Calculated properties

HISS predicts that H (space group I4/mmm) (at 2 gigapascals) has a calculated band gap of 10.46 eV. Experiment gives H2 (solid, P63/mmc) at ambient pressure a band gap of 15.0 eV (solid molecular hydrogen).
r²SCAN50 predicts that BeSiAs2 (space group I-42d) (fixed BeSiP2 cell) has a calculated band gap of 3.35 eV.
DFT-PBEsol predicts that Sc6AlGaSi4 (space group C2/m) (ε_biax = -1.6% in the (001) plane) has a calculated band gap of 0.00 eV.
DD-r²SCANH gives Ga2AlN3 (space group P3m1) (+2% uniaxial deformation along [0001]) a calculated band gap of 3.94 eV. Experiment gives Ga2AlN3 (alloy, P63mc) a band gap of 4.09 eV (film, photoluminescence peak).
DFT-HSE06 predicts that Ba2PtAgN (space group P4/mmm) has a calculated band gap of 0.00 eV.
BEEF-vdW predicts that BaMg3O4 (space group Cmmm) has a calculated band gap of 2.14 eV.
HISS predicts that NiAgIn4 (space group P4/mmm) (at 1.5 gigapascals) has a calculated band gap of 0.00 eV.
DD-RSH-CAM predicts that LiAgAl2Se4 (space group I-42m) has a calculated band gap of 3.11 eV.
DD-RSH-CAM predicts that Na2Pd3O4 (space group Immm) (+2% uniaxial deformation along [001], cell otherwise fixed) has a calculated band gap of 2.70 eV.
DFT-HSE06 predicts that YIn2GaO6 (space group P-6m2) has a calculated band gap of 3.05 eV.
DFT-PBEsol predicts that Ti4C2SnP (space group P-6m2) has a calculated band gap of 0.00 eV.
DFT-r2SCAN gives AgBiSCl2 (space group Cmcm) a calculated band gap of 1.31 eV.
DFT-r2SCAN gives Ag2InGaSe4 (space group I-42m) a calculated band gap of 0.27 eV. As measured, AgGa0.5In0.5Se2 (alloy, I-42d) has a band gap of 1.4 eV (optical transmission edge).
DFT (LDA) predicts that Ba2Ca2P2O (space group I4/mmm) (on the lattice of Ba2Ca2As2O) has a calculated band gap of 0.51 eV.
DD-r²SCANH gives Cs2Li2SeTe (space group P4mm) a calculated band gap of 3.80 eV.
SOGGA predicts that Na2CdSTe (space group P3m1) (shear strain of +3.38% between the [1-100] and [0001] directions) has a calculated band gap of 1.33 eV.